Simulation summary

Q: What does r²SCAN give for FrInTe2 (P6_3/mmc, No. 194) (remark: without LO-TO splitting)?
A: The maximum zone-center phonon frequency (no LO-TO splitting) is 159 cm-1.

Q: What does LDA give for PdSn2 (Fm-3m) (remark: without LO-TO splitting)?
A: The maximum zone-center phonon frequency (no LO-TO splitting) is 146 cm-1.

Task: estimate the PET-OMat-S (machine-learned potential) result for K4H2ClBr (P2/m, No. 10) (+1.5% isotropic strain within the (001) plane) (remark: without LO-TO splitting).
Answer: maximum zone-center phonon frequency (no LO-TO splitting) 549 cm-1

Q: What does SOGGA give for Cu3AsS4 (P-43m, No. 215) (remark: without LO-TO splitting)?
A: The maximum zone-center phonon frequency (no LO-TO splitting) is 335 cm-1.

Q: What does r²SCAN give for silicon carbide (SiC) (Imm2, No. 44) (remark: without LO-TO splitting)?
A: The maximum zone-center phonon frequency (no LO-TO splitting) is 885 cm-1.
When SiC (3C (zinc blende), F-43m) is measured, the highest zone-centre phonon is 797.5 cm⁻¹ (292 K, FTIR reflectance).

Task: estimate the PET-OMat-S (machine-learned potential) result for RuSi2 (I4/mcm) (on the lattice of CoSi2) (remark: without LO-TO splitting).
Answer: maximum zone-center phonon frequency (no LO-TO splitting) 513 cm-1

Task: estimate the r²SCAN result for In2NP (P3m1) (-0.75% biaxial strain in the (0001) plane) (remark: without LO-TO splitting).
Answer: maximum zone-center phonon frequency (no LO-TO splitting) 541 cm-1

Q: What does GGA-PBEsol give for Rb2AgBiCl6 (Fm-3m) (remark: without LO-TO splitting)?
A: The maximum zone-center phonon frequency (no LO-TO splitting) is 282 cm-1.

Q: What does PET-OMAD-S (machine-learned potential) give for CaSn2S3 (I4/mmm, No. 139) (remark: without LO-TO splitting)?
A: The maximum zone-center phonon frequency (no LO-TO splitting) is 224 cm-1.

Task: estimate the optB86b-vdW result for lithium stannate (Li2SnO3) (Cmmm, No. 65) (remark: without LO-TO splitting).
Answer: maximum zone-center phonon frequency (no LO-TO splitting) 609 cm-1

Task: estimate the GGA-PBEsol result for NiNbP2 (P63/mmc) (remark: without LO-TO splitting).
Answer: maximum zone-center phonon frequency (no LO-TO splitting) 363 cm-1

Task: estimate the PET-MAD-S 1.6 (machine-learned potential) result for Ni2PdS4 (Cmmm) (at 3 GPa) (remark: without LO-TO splitting).
Answer: maximum zone-center phonon frequency (no LO-TO splitting) 342 cm-1

Q: What does PET-OMAD-S (machine-learned potential) give for NaHTe (C2, No. 5) (remark: without LO-TO splitting)?
A: The maximum zone-center phonon frequency (no LO-TO splitting) is 1992 cm-1.

Q: What does GGA-PBEsol give for EuCo2Ge2 (I4/mmm, No. 139) (remark: without LO-TO splitting)?
A: The maximum zone-center phonon frequency (no LO-TO splitting) is 302 cm-1.

Q: What does r²SCAN give for RbKLiTiOF5 (Imm2, No. 44) (remark: without LO-TO splitting)?
A: The maximum zone-center phonon frequency (no LO-TO splitting) is 879 cm-1.

Q: What does GGA-PBEsol give for monoclinic lanthanum niobate ([001] axis strained by +1.6%, remaining dimensions unchanged) (remark: without LO-TO splitting)?
A: The maximum zone-center phonon frequency (no LO-TO splitting) is 779 cm-1.
Experimentally, LaNbO4 (C2/c) has a highest zone-centre phonon of 803 cm⁻¹ (at room temperature, by Raman spectroscopy, on a polycrystal).

Q: What does HSE give for Pb4CdSTe4 (R-3m, No. 166) ([1-100] axis strained by +3%, remaining dimensions unchanged) (remark: without LO-TO splitting)?
A: The maximum zone-center phonon frequency (no LO-TO splitting) is 185 cm-1.

Task: estimate the HSE result for MgLu3O (Pm-3m, No. 221) (remark: without LO-TO splitting).
Answer: maximum zone-center phonon frequency (no LO-TO splitting) 352 cm-1

Task: estimate the GGA-PBEsol result for KAuSe2 (P4/mbm) (-3% biaxial strain in the (100) plane, other dimensions held) (remark: without LO-TO splitting).
Answer: maximum zone-center phonon frequency (no LO-TO splitting) 236 cm-1
When unstrained KAuSe2 (P4/mbm) is measured, the highest zone-centre phonon is 231 cm⁻¹ (far-infrared absorption).

Task: estimate the r2SCAN+D3(BJ) result for YInGaAlSb4 (Pm, No. 6) (remark: without LO-TO splitting).
Answer: maximum zone-center phonon frequency (no LO-TO splitting) 309 cm-1

Task: estimate the HISS result for Si4GeSn3 (Pmm2) (remark: without LO-TO splitting).
Answer: maximum zone-center phonon frequency (no LO-TO splitting) 459 cm-1

Q: What does GGA-PBEsol give for Pb2SnSiAs4 (I-4, No. 82) (remark: doubtful: it relaxed to a cell whose proportions differ from the given one's by over 8%; without LO-TO splitting)?
A: The maximum zone-center phonon frequency (no LO-TO splitting) is 385 cm-1.

Q: What does r²SCAN give for OsCu5 (Cmmm, No. 65) (remark: without LO-TO splitting)?
A: The maximum zone-center phonon frequency (no LO-TO splitting) is 245 cm-1.

Q: What does r²SCAN give for BAl3P3As (Pmm2, No. 25) (remark: without LO-TO splitting)?
A: The maximum zone-center phonon frequency (no LO-TO splitting) is 631 cm-1.

Task: estimate the GGA-PBEsol result for Pb4SeS2Te (Pmmm, No. 47) (remark: without LO-TO splitting).
Answer: maximum zone-center phonon frequency (no LO-TO splitting) 196 cm-1

Task: estimate the GGA-PBEsol result for SrNiF6 (R-3m, No. 166) (-4.5% isotropic strain within the (11-20) plane) (remark: without LO-TO splitting).
Answer: maximum zone-center phonon frequency (no LO-TO splitting) 651 cm-1

Q: What does GGA-PBEsol give for ZrTiN2 (Pmmn) (remark: without LO-TO splitting)?
A: The maximum zone-center phonon frequency (no LO-TO splitting) is 559 cm-1.

Task: estimate the GGA-PBEsol result for L12 MnPt3 (-1.6% isotropic strain within the (110) plane) (remark: without LO-TO splitting).
Answer: maximum zone-center phonon frequency (no LO-TO splitting) 225 cm-1

Task: estimate the LDA result for CrB-type scandium monosilicide ([010] axis strained uniaxially by -1%) (remark: without LO-TO splitting).
Answer: maximum zone-center phonon frequency (no LO-TO splitting) 403 cm-1

Task: estimate the HSE result for NaBiHf2O6 (Imm2, No. 44) ([001] axis strained uniaxially by +1%) (remark: without LO-TO splitting).
Answer: maximum zone-center phonon frequency (no LO-TO splitting) 803 cm-1

Task: estimate the GGA-PBEsol result for SrPtO3 (Imma, No. 74) (+1% isotropic strain within the (100) plane) (remark: without LO-TO splitting).
Answer: maximum zone-center phonon frequency (no LO-TO splitting) 609 cm-1

Task: estimate the PET-OMat-S+D3(BJ) (machine-learned potential) result for PtSSe (C2/m, No. 12) (-1.2% isotropic strain within the (100) plane) (remark: without LO-TO splitting).
Answer: maximum zone-center phonon frequency (no LO-TO splitting) 335 cm-1